| compound | space group | system | method | atomic volume [A^3/atom] | measured |
|---|---|---|---|---|---|
| AuAg3Sn4 | C2/m | - | PBEsol | 22.8 | - |
| In2GaN3 | Cm | - | PET-OMat-S (machine-learned potential) | 14.5 | - |
| AgCuAl | P3m1 | at 3 GPa | EAM (force field) | 15.0 | - |
| rock-salt scandium nitride | Fm-3m | - | SCAN | 11.3 | volume 10.94 Å³/atom (diffraction) |
| ferroelectric lithium niobate | - | initial structure: R3c | SevenNet-l3i5 (machine-learned potential) | 11.1 | volume 10.62 Å³/atom (293 K, diffraction) |
| Ta2ZrC3 | Immm | - | r²SCAN | 11.7 | - |
| CsCl-type PdMg | Pm-3m | - | PBE | 16.6 | volume 15.78 Å³/atom (diffraction) |
| NaSb | P4/mmm | -1% biaxial strain in the (001) plane | PBEsol | 24.8 | unstrained NaSb (P21/c): volume 29.80 Å³/atom (diffraction) |